DFT results

At the vdW-DF-C09 level, NiPtO4 (P2/m) shows a V/N of 10 A^3/atom.

According to PBEsol, B2 ScPt has a V/N of 17 A^3/atom. When ScPt (Pm-3m) is measured, the volume is 17.45 Å³/atom (diffraction).